DFT results

Task: estimate the HSE06 result for Se_Te in Hf5Te4 (space group I4/m) (1-in-12 replacement) (remark: doubtful: it includes the strain energy of another functional's geometry).
Answer: substitution energy E_sub -0.57 eV

Q: What does HSE06 give for Pt5Zn2Al(100) surface (space group Pbam) (film 8.1 angstroms in thickness)?
A: The N(E) within ~0.2 eV of E_F is 0.304 states/eV per atom.

Task: estimate the BEEF-vdW result for Fe2Pd3Ni (space group C2/m).
Answer: N(E) within ~0.2 eV of E_F 0.905 states/eV per atom, spin polarization near the Fermi level -71.07 % and highest spin moment of any atom 3.019 Bohr magnetons

Q: What does r2SCAN give for FeSi4As3P (space group P1)?
A: The calculated E_g is 1.25 eV.

Task: estimate the PBEsol result for GdRu2B2(010) surface (space group Fddd) (film 4.4 angstroms in thickness).
Answer: workfunction 4.04 eV

Q: What does r2SCAN give for BaAg2SnTeS2Se (space group P1) (remark: doubtful: the cell and its end members may not have kept one structure)?
A: The excess enthalpy over a mechanical mixture of P1 BaAg2SnS3Se and P1 BaAg2SnTe3Se is 17.93 meV/atom.

Q: What does PBEsol give for Ti3Pd3Si2Ge (space group P-6)?
A: The formation energy per atom is -0.85 eV/atom.

Q: What does r2SCAN give for Pd_Au in Ba2MgAu6Si (space group R-3m) (1-in-18 replacement)?
A: The substitution energy E_sub is -0.16 eV.

Q: What does OFR2 give for Ti8Al2C3N3 (space group P-3m1)?
A: The N(E) within ~0.4 eV of E_F is 0.325 states/eV per atom.

Q: What does LDA give for SrLaAuSTe2(010) surface (space group Cmcm) (film 21.6 angstroms in thickness) (remark: doubtful: it includes the strain energy of another functional's geometry)?
A: The surface energy γ is 0.64 J/m^2.

Q: What does r2SCAN give for Cl_F in Fr2CuF6 (space group Fm-3m) (1-in-24 replacement) (remark: doubtful: the cells may differ in a second way, such as a distortion that only some of them made, so their differences needn't come from the stated change)?
A: The N(E) within ~0.4 eV of E_F is 0.231 states/eV per atom.

Task: estimate the rev-vdW-DF2 result for BaCuBSe3(100) surface (space group C2/m) (film 10.3 angstroms in thickness) (remark: doubtful: it includes the strain energy of another functional's geometry).
Answer: surface energy γ 0.52 J/m^2

Q: What does HSE06 give for the (110) surface of Zr6C3O2 (space group C2/m) (4.7 Å film)?
A: The N(E) within ~0.2 eV of E_F is 0.448 states/eV per atom.

Task: estimate the sX-LDA result for SrP2(001) surface (space group P21/c) (film 8.9 angstroms in thickness) (remark: doubtful: the cells may differ in a second way, such as a distortion that only some of them made, so their differences needn't come from the stated change).
Answer: calculated E_g 0.57 eV
In the lab, bulk SrP2 (P21/c) shows a band gap of 1.3 eV (UV-vis spectroscopy).

Task: estimate the r2SCAN result for TiWMoAl9 (space group Fmm2).
Answer: N(E) within ~0.4 eV of E_F 0.327 states/eV per atom

Q: What does r2SCAN give for Zn_Mg (site 3 of 5) in Mg15Sc (space group P-6m2) (1-in-45 replacement)?
A: The N(E) within ~0.4 eV of E_F is 0.452 states/eV per atom.

Task: estimate the r2SCAN result for As_N in Ba4N2FBr (space group R-3m) (1-in-8 replacement).
Answer: a-axis lattice constant 4.149 angstrom, unit-cell edge length c 43.54 angstrom, average of the 6 shortest interatomic distances from the doping site 3.048 angstrom and ΔV_atom/V_atom 4.007 %

Task: estimate the PET-OMat-S (machine-learned potential) result for Sc2NiGa(110) surface (space group P4/mmm) (film 4.5 angstroms in thickness).
Answer: surface energy γ 1.15 J/m^2

Q: What does HISS give for cubic Cs2NaFeCl6(110) surface (film 10.9 angstroms in thickness)?
A: The highest spin moment of any atom is 4.260 Bohr magnetons.

Task: estimate the PBEsol result for La_Sr in SrMgNiGa (space group R3m) (1-in-8 replacement).
Answer: N(E) within ~0.4 eV of E_F 0.689 states/eV per atom

Q: What does v2-sregTM give for CaAuIn(100) surface (space group Pnma) (film 3.6 angstroms in thickness) (remark: doubtful)?
A: The N(E) within ~0.2 eV of E_F is 0.600 states/eV per atom.

Q: What does PBEsol give for Ti8C3N2(110) surface (space group C2/m) (film 15.4 angstroms in thickness)?
A: The surface energy γ is 2.63 J/m^2.

Task: estimate the DD-r2SCANH result for Sn_Ga (site 1 of 2) in BaGa2O4 (space group Cc) (1-in-8 replacement) (remark: doubtful).
Answer: calculated widest band gap in the vicinity of the Fermi level 2.809 eV

Task: estimate the SevenNet-l3i5 (machine-learned potential) result for Ba2Sn2S3O3 (space group Fmmm).
Answer: shear modulus (VRH average) 42.88 GPa, VRH Young's modulus 108.5 GPa, highest Gamma-point phonon wavenumber of the calculated cell 488.1 cm^-1, isotropic Poisson ratio (VRH) 0.265, longitudinal wave velocity of the polycrystalline aggregate 4.996 km s⁻¹ and aggregate shear-wave velocity V_S 2.825 km s⁻¹